Calculated properties

alpha-GeSe (Pnma), sheet, 2 layers by LDA => ionization potential 4.44 eV; vs lab value: GeSe (orthorhombic (GeS-type, Pnma)): ionisation energy 5.47 eV (photoemission)
Nb4P4Se3S (C2) by PBEsol => mean nearest-neighbour (NN) distance of selenium for a coordination number of 4 2.686 Å, mean nearest-neighbour (NN) distance of sulfur for a coordination number of 4 2.628 Å
ordered GaAl₀.₅In₀.₅AsBi (Pm, No. 6) by PET-MAD-S 1.6 (machine-learned potential) => θD from elastic constants 229.7 K
CO₂ (P3₁21, No. 152), aluminum at the carbon position, 1 in 18 by HSE06 => computed largest energy gap near the Fermi level 7.897 eV, computed energy separation between the highest filled and lowest empty states 0.417 eV, total magnetic moment per cell 1 Bohr magnetons, maximum site-projected spin moment 0.193 Bohr magnetons
Ta₃W₃C₅ (Cm, No. 8) by LDA => density of states within about 0.4 eV of the Fermi energy 0.397 states/eV per atom
RhPtPb4 (Cmme) by PBE => cell volume per atom 23.8 Å³ per atom
Al, (110) thin film, about 7 Å thick, with Fe for the outermost Al by PW91 => density of states within about 0.2 eV of the Fermi energy 0.934 states/eV per atom, spin polarization near EF -43.73 %, maximum site-projected spin moment 1.262 Bohr magnetons
Zr₂TiSnS₈, 2D sheet by PBEsol => directionally averaged hole effective mass (harmonic mean) 0.334 m_0